DFT results

compound & symmetry & experiment & theory & result \\
\hline
indium(III) telluride & #44 & In2Te3 (F-43m): volume 35.18 Å³/atom (diffraction) & HSE06+D3 & volume 33.9 Å³/atom \\
hcp ruthenium & #194 & a = 2.706 Å (close-packed hexagonal, 298 K) & DFT (LDA) & lattice constant a 2.675 Å; lattice constant c 4.223 Å \\
β-germanium nitride & #176 & - & B3LYP & computed band gap 3.76 eV \\
langbeinite-type thallium cadmium sulfate & - & - & rev-vdW-DF2 & computed band gap 4.31 eV \\